{"formula": "NaEuGeO4", "sg": "Pnma", "xc": "r2SCAN meta-GGA", "cell volume per atom [Å^3/atom]": 14.3}
{"formula": "BiRuO4 (bismuth ruthenium oxide)", "sg": "P2_1/c, #14", "xc": "r2SCAN meta-GGA", "cell volume per atom [Å^3/atom]": 12.6}
{"formula": "Sr5Au3", "sg": "I4/mcm", "xc": "r2SCAN meta-GGA", "cell volume per atom [Å^3/atom]": 33.3}
{"formula": "Rb2LiPuI5 (rubidium lithium plutonium iodide)", "sg": "Cmc2_1, #36", "xc": "r2SCAN+U", "cell volume per atom [Å^3/atom]": 42.8}
{"formula": "CaAg6Ge2 (calcium silver germanide)", "sg": "P4/mmm, #123", "xc": "r2SCAN meta-GGA", "cell volume per atom [Å^3/atom]": 19.1}
{"formula": "SrMnGe2", "sg": "P21/m", "xc": "r2SCAN meta-GGA", "cell volume per atom [Å^3/atom]": 22.3}
{"formula": "LiFeW2O8", "sg": "C2/c", "xc": "r2SCAN+U", "cell volume per atom [Å^3/atom]": 10.9, "lab value": "volume = 10.78 Å³/atom (diffraction)"}
{"formula": "CaZn2Ga3", "sg": "Immm", "xc": "r2SCAN meta-GGA", "cell volume per atom [Å^3/atom]": 18.7}
{"formula": "O8RbS2Sb", "sg": "R32, #155", "xc": "r2SCAN meta-GGA", "cell volume per atom [Å^3/atom]": 15.4}
{"formula": "Fe2CoSnC (iron cobalt tin carbide)", "sg": "Cmmm, #65", "xc": "r2SCAN meta-GGA", "cell volume per atom [Å^3/atom]": 11.8}
{"formula": "BaPd4As2 (barium palladium arsenide)", "sg": "Cmmm, #65", "xc": "r2SCAN meta-GGA", "cell volume per atom [Å^3/atom]": 20.3}
{"formula": "Fe-Co-Ir compound FeCoIr2", "sg": "I-4m2, #119", "xc": "r2SCAN meta-GGA", "cell volume per atom [Å^3/atom]": 12.9}
{"formula": "Ta-Rh-Ir compound TaRh6Ir", "sg": "P4/mmm, #123", "xc": "r2SCAN meta-GGA", "cell volume per atom [Å^3/atom]": 14.2}
{"formula": "Rb3PaSn2Te6 (rubidium protactinium tin telluride)", "sg": "C2/m, #12", "xc": "r2SCAN+rVV10", "cell volume per atom [Å^3/atom]": 38.0}
{"formula": "HoNiAl4", "sg": "Cmcm", "xc": "r2SCAN meta-GGA", "cell volume per atom [Å^3/atom]": 16.9}
{"formula": "ScTiRuRh", "sg": "P4mm", "xc": "r2SCAN meta-GGA", "cell volume per atom [Å^3/atom]": 15.5}